{"compound": "Hf3NbRu3Co", "space_group": "Amm2", "method": "MACE-MPA-0 (machine-learned potential)", "compression modulus [GPa]": 181}
{"compound": "aluminum nitride", "space_group": "F4̄3m, no. 216", "system": "sheared by +3% between the [110] and [001] axes", "method": "LDA", "remark": "doubtful", "CBM effective mass [m_0]": 0.37}
{"compound": "Te₄As₃PSe₂", "space_group": "Cm, no. 8", "method": "HSE06+D3(BJ)", "theoretical Eg [eV]": 0.6}
{"compound": "Co₂MnGa", "space_group": "P4/mmm, no. 123", "system": "P4/mmm configuration 2 prior to optimization", "method": "PBEsol", "mean atomic volume [A^3/atom]": 11}
{"compound": "ZnPb₄SSe₄", "space_group": "I4/m, no. 87", "method": "HSE06", "theoretical Eg (direct) [eV]": 1.459}
{"compound": "Pb₂Zn₃S₅", "space_group": "R3m, no. 160", "system": "at 3 gigapascals", "method": "HSE06", "theoretical Eg [eV]": 1.2}
{"compound": "Te₂SeSO₈", "space_group": "Cm, no. 8", "system": "-2.4% uniaxial deformation along [100]", "method": "PBEsol", "remark": "doubtful", "hole conductivity effective mass (directional harmonic mean) [m_0]": 2.609}
{"compound": "Y₃Sc₃Al₂N₈", "space_group": "R3m, no. 160", "system": "+0.75% uniaxial deformation along [11̄00]", "method": "r2SCAN", "theoretical Eg (direct) [eV]": 1.231}
{"compound": "Zn₃CuS₄", "space_group": "P4̄3m, no. 215", "method": "r2SCAN", "DOS within ~0.2 eV of EF [states/eV per atom]": 0.618}
{"compound": "Sr₂Ti₂Sb₂OF₂", "space_group": "I4/mmm, no. 139", "system": "+2% biaxial strain parallel to (001)", "method": "r2SCAN", "DOS within ~0.2 eV of EF [states/eV per atom]": 0.421, "strain energy [meV atom⁻¹]": 7.731, "average in-plane normal stress (+ tensile, − compressive) [GPa]": 3.118}
{"compound": "Ca₃VN₃", "space_group": "Cmcm, no. 63", "method": "vdW-DF-cx", "theoretical Eg [eV]": 0.7}
{"compound": "silica", "space_group": "I4₁/amd, no. 141", "system": "-0.5% uniaxial deformation along [100]", "method": "PBEsol", "strain energy [meV atom⁻¹]": 0.179, "σ (uniaxial, tension positive) [GPa]": -0.568}
{"compound": "NbSn3S3Se5", "space_group": "Pm", "method": "r2SCAN+rVV10", "mean atomic volume [A^3/atom]": 25}
{"compound": "Ta₂MoGe₂Si₄", "space_group": "C2, no. 5", "method": "PET-OMat-S (machine-learned potential)", "mean atomic volume [A^3/atom]": 15}
{"compound": "Au₂CoSn", "space_group": "F4̄3m, no. 216", "method": "r2SCAN", "remark": "doubtful", "structural energy difference relative to the P4/mmm form [meV atom⁻¹]": -75.69}
{"compound": "SnSSe", "space_group": "I2₁2₁2₁, no. 24", "method": "PBEsol", "theoretical Eg [eV]": 1.4, "measured": "SnSSe (alloy, P-3m1): band gap 1.59 eV (nanostructure, diffuse reflectance)"}
{"compound": "Pb₄Zn₄Se₂Te₃S₃", "space_group": "Pm, no. 6", "method": "PET-OMAD-S (machine-learned potential)", "E_form [eV atom⁻¹]": -0.4}
{"compound": "SrGeCl₆", "space_group": "Fm3̄m, no. 225", "method": "HSE06", "isotropic Poisson ratio (VRH)": 0.343}
{"compound": "GeBi₃O₇", "space_group": "C222₁, no. 20", "method": "r2SCAN", "calculated density [g/cc]": 8.931, "avg. NN distance rNN [Å]": 2.079, "unit cell dimension a [Å]": 7.678, "unit-cell edge length b [Å]": 10.51, "c [Å]": 7.480, "mean bond length between the Ge site and its 6 nearest neighbours [Å]": 1.936}
{"compound": "hcp cadmium", "space_group": "P6₃/mmc, no. 194", "system": "at 1.5 gigapascals", "method": "optB88-vdW", "remark": "doubtful", "average band velocity magnitude at EF [10⁵ m/s]": 11.72}
{"compound": "FeAlPb", "space_group": "I4mm, no. 107", "method": "r2SCAN", "remark": "doubtful: two programs disagree under PBEsol", "C12 [GPa]": 69.20, "C13 [GPa]": 37.25, "C33 [GPa]": 65.79, "C44 [GPa]": 6.63, "maximum spin magnetic moment on a single atom [Bohr magnetons]": 2.639, "isotropic Poisson ratio (VRH)": 0.383}
{"compound": "GaB₃N₃As", "space_group": "P3m1, no. 156", "method": "PBEsol", "remark": "without LO-TO splitting", "ω_max(Γ) [cm⁻¹]": 1079}
{"compound": "ScBN₂", "space_group": "P3m1, no. 156", "method": "HSE06", "theoretical Eg [eV]": 3.2}
{"compound": "RhCo₂Ni₂Al₅", "space_group": "P4/mmm, no. 123", "method": "HISS", "theoretical Eg [eV]": 0.0}
{"compound": "MgCdZn₃Se₅", "space_group": "Imm2, no. 44", "method": "PBEsol", "mean atomic volume [A^3/atom]": 24}
{"compound": "nickel selenite", "space_group": "Pnma, no. 62", "system": "-1.5% biaxial strain parallel to (001)", "method": "PBEsol", "remark": "not the ground state; doubtful", "hole conductivity effective mass (directional harmonic mean) [m_0]": 1.809}
{"compound": "MnPSiO", "space_group": "Pmc2₁, no. 26", "method": "PET-OMat-S (machine-learned potential)", "mean atomic volume [A^3/atom]": 17}
{"compound": "PbCd₄S₅", "space_group": "R3m, no. 160", "method": "PET-OMat-S (machine-learned potential)", "E_form [eV atom⁻¹]": -0.6}
{"compound": "MgPb2ZnTe4", "space_group": "P3m1", "method": "mTASK", "theoretical Eg [eV]": 2.0}
{"compound": "Sc4As3S", "space_group": "Cmmm", "method": "BEEF-vdW", "theoretical Eg [eV]": 0.0}
{"compound": "W₆PtRh", "space_group": "P4/mmm, no. 123", "method": "MACE-MPA-0 (machine-learned potential)", "remark": "without LO-TO splitting", "ω_max(Γ) [cm⁻¹]": 119}
{"compound": "Sr₄TaNbN₂O₆", "space_group": "Amm2, no. 38", "method": "SevenNet-0+D3(BJ) (machine-learned potential)", "softest optical mode frequency at q = 0 (negative if unstable) [cm⁻¹]": -85.55}